DFT results

alpha-divanadium pentoxide in Pmmn, Re at the vanadium position, 1/8 substitution
functional: PBEsol+U
calculated largest spacing between adjacent energy levels near the Fermi level: 0.854 eV
calculated energy gap between occupied and unoccupied states: 0.382 eV
measured: undoped V2O5 (Pmmn): band gap 2.23 eV

chalcopyrite magnesium silicon arsenide, Re at the Mg position, 1/16 substitution
functional: RS-DDH
remark: doubtful
calculated largest spacing between adjacent energy levels near the Fermi level: 0.543 eV
calculated energy gap between occupied and unoccupied states: 0.543 eV
measured: undoped MgSiAs2 (I-42d): band gap 1.83 eV

γ-cupric molybdate in P-1, In at the Cu position (site 2 of 3), 1/6 substitution
functional: HSE06
remark: doubtful: the cell isn't fully relaxed
calculated largest spacing between adjacent energy levels near the Fermi level: 2.424 eV
calculated energy gap between occupied and unoccupied states: 0.000 eV
total spin moment ms of the cell: 4 Bohr magnetons
highest spin magnetic moment among all atomic sites: 0.785 Bohr magnetons

AgInSe2 (AISe) in R-3m, Co at the In position, 1/7 substitution
functional: HSE06
calculated largest spacing between adjacent energy levels near the Fermi level: 0.353 eV
calculated energy gap between occupied and unoccupied states: 0.353 eV
measured: undoped AgInSe2 (chalcopyrite, I-42d): band gap 1.2 eV (direct)

2H-copper aluminum dioxide in P63/mmc, Zn at the Cu position, 1/8 substitution
functional: HSE06
calculated largest spacing between adjacent energy levels near the Fermi level: 1.461 eV
calculated energy gap between occupied and unoccupied states: 0.412 eV
total spin moment ms of the cell: 1 Bohr magnetons
highest spin magnetic moment among all atomic sites: 0.197 Bohr magnetons

ZnIn2GeO6 in R3
functional: TM
calculated largest spacing between adjacent energy levels near the Fermi level: 1.602 eV
calculated energy gap between occupied and unoccupied states: 1.602 eV

ordered Hf0.75Zr0.25S0.25Se1.75 in P3m1, Te at the Se position (site 7 of 7), 1/21 substitution
functional: HSE06+D3(BJ)
calculated largest spacing between adjacent energy levels near the Fermi level: 0.724 eV
calculated energy gap between occupied and unoccupied states: 0.724 eV

K2PtC6N6 in P-31m, Ge at the C position, 1/18 substitution
functional: HSE06
calculated largest spacing between adjacent energy levels near the Fermi level: 4.201 eV
calculated energy gap between occupied and unoccupied states: 4.201 eV

Sc4N2Se3 in C2/m
functional: PBE0-1/3
calculated largest spacing between adjacent energy levels near the Fermi level: 3.526 eV
calculated energy gap between occupied and unoccupied states: 3.526 eV

K2TlGaF6 in R-3, H substituting for F, 1 in 18
functional: HSE06
calculated largest spacing between adjacent energy levels near the Fermi level: 5.328 eV
calculated energy gap between occupied and unoccupied states: 5.328 eV

thortveitite-type Sc2Ge2O7 in C2/m, Hf substituting for Sc, 1 in 6
functional: r2SCAN+D3(BJ)-ATM
calculated largest spacing between adjacent energy levels near the Fermi level: 5.036 eV
calculated energy gap between occupied and unoccupied states: 0.000 eV

In7GaP4As4 in Pmm2
functional: CAM-B3LYP
calculated largest spacing between adjacent energy levels near the Fermi level: 3.428 eV
calculated energy gap between occupied and unoccupied states: 3.428 eV